Simulation summary

At the DD-r2SCANH level, Ir incorporated on the Y sublattice in M-yttrium tantalate (1 of 4 replaced) shows a computed maximum bandgap in the neighbourhood of the Fermi energy of 4.086 eV and a computed electronic gap between occupied and empty levels of 4.086 eV. In the lab, undoped YTaO4 (C2/c) shows a band gap of 5.0 eV (transmittance).
At the HSE03 level, InAl3As3Sb (P3m1) shows a computed maximum bandgap in the neighbourhood of the Fermi energy of 0.920 eV and a computed electronic gap between occupied and empty levels of 0.920 eV.